Calculated properties

At the r²SCAN+D3(BJ)-ATM level, Zn2HfSnO6 in R3 shows a volume of 11.4 Å³/atom.
At the DFT-PBEsol level, Sr4BiMoH4 in Cmmm shows a volume of 22.3 Å³/atom.
At the rVV10 level, Pd5CdAs in P4/mmm, tetragonal shows a volume of 17.1 Å³/atom.
According to MACE-MPA-0 (machine-learned potential), LiHfPtTl in F-43m, cubic has a volume of 17.3 Å³/atom.
At the DFT-PBEsol level, Ti4IrAg in P4/mmm, tetragonal (at 8 GPa) shows a volume of 15.1 Å³/atom.
According to MACE-MPA-0 (machine-learned potential), Ba3Sr in Pm-3m, cubic has a volume of 60.9 Å³/atom.
According to PET-OMat-S (machine-learned potential), Sc2Ni2Si in Immm, orthorhombic has a volume of 15.5 Å³/atom.
According to optB86b-vdW, LiPbCl3 in Pm, monoclinic has a volume of 27.1 Å³/atom.
According to DFT (LDA), InGaAlN3 in P3m1 (at 5 GPa) has a volume of 11.7 Å³/atom.
According to DFT-r2SCAN, TaNbSi2C4 in P3m1, trigonal (-4.5% biaxial strain in the (10-10) plane) has a volume of 11.5 Å³/atom.
At the DFT-r2SCAN level, AgSnF6 in P-1, triclinic (-1.5% biaxial strain in the (001) plane) (remark: doubtful: two programs disagree under PBEsol) shows a volume of 14.4 Å³/atom. In experiments on unstrained AgSnF6 (P-1), the volume is 14.73 Å³/atom (diffraction).
At the PET-OMAD-S (machine-learned potential) level, Hf3ZrIr4As4 in P-43m, cubic shows a volume of 18.8 Å³/atom.